With r2SCAN+rVV10, we obtain for monoclinic Nd3(OH)9·4H2O [Pm] a V/N of 8.9 A^3/atom.
With DFT-HSE06, we obtain for tetragonal rubidium chromium fluoride Rb2CrF4 [P4/mmm] a V/N of 21.9 A^3/atom.
With DFT-r2SCAN, we obtain for rhombohedral magnesium thorium nitride MgThN2 [R-3m] a V/N of 15.1 A^3/atom.
Calculations on orthorhombic potassium sodium osmium oxide KNaOs2O6 [Imma] with DFT-r2SCAN yield a V/N of 13.5 A^3/atom.
Calculations on Li6PdI8 [Fm-3m] with r2SCAN+rVV10 yield a V/N of 27.7 A^3/atom.
With DFT-r2SCAN, we obtain for tetragonal La-Mg-Sn compound La2MgSn2 [P4/mbm] a V/N of 30.4 A^3/atom.
Calculations on monoclinic Cd3O2Cl2 [P21/c] with DFT-r2SCAN yield a V/N of 18.5 A^3/atom.
Calculations on BaSrAgRuO5 [Pmmm] with DFT-r2SCAN yield a V/N of 14.8 A^3/atom.
With r2SCAN+rVV10, we obtain for monoclinic sodium lithium beryllium nitride NaLiBe2N2 [P21] a V/N of 9.7 A^3/atom.
With DFT-PBE, we obtain for orthorhombic Dy2SF4 [Immm] a V/N of 16.7 A^3/atom.
With DFT-r2SCAN, we obtain for orthorhombic lithium silver manganese sulfide LiAgMnS2 [Fdd2] a V/N of 19.2 A^3/atom.
Calculations on rhombohedral rhodium iridium sulfide RhIr3S6 [R3] with DFT-r2SCAN yield a V/N of 16.4 A^3/atom.
With DFT-r2SCAN, we obtain for orthorhombic VCsTeO6 [Ima2] a V/N of 14.3 A^3/atom.
With DFT-PBE, we obtain for tetragonal Os-Ga compound OsGa3 [P42/mnm] a V/N of 18.4 A^3/atom.
With r2SCAN+rVV10, we obtain for orthorhombic Cu2GeTe3 [Imm2] a V/N of 26.4 A^3/atom.
In experiments on K2Li4UO6 (P-3m1), the volume is 13.64 Å³/atom (diffraction). Calculations on trigonal potassium lithium uranium oxide K2Li4UO6 [P-3m1] with DFT-r2SCAN yield a V/N of 13.6 A^3/atom.
Calculations on Rb3La2Ta3O12 [P1] with DFT-r2SCAN yield a V/N of 15.1 A^3/atom.
With DFT-r2SCAN, we obtain for KLaPdO4 [P4/nmm] a V/N of 14.6 A^3/atom.
Experiment gives NaF (Fm-3m) a volume of 12.49 Å³/atom (341 K, diffraction). Calculations on NaF [Pm-3m] with r2SCAN+D3 yield a V/N of 10.6 A^3/atom.
Calculations on rhombohedral LiBeCO3F [R3] with DFT-r2SCAN yield a V/N of 11.9 A^3/atom.
With r2SCAN+rVV10, we obtain for monoclinic Zn2(OH)4·5H2O [C2] a V/N of 7.9 A^3/atom.
With vdW-DF-cx, we obtain for monoclinic Bi2AsS2 [C2/m] a V/N of 25.0 A^3/atom.
Experimentally, CdLi2GeS4 (Pmn21) has a volume of 21.10 Å³/atom (296 K, diffraction). Calculations on orthorhombic CdLi2GeS4 [Pmn21] with DFT-HSE06 yield a V/N of 21.4 A^3/atom.
Calculations on NiCo2S4 [Fd-3m] with DFT-PBE yield a V/N of 14.6 A^3/atom.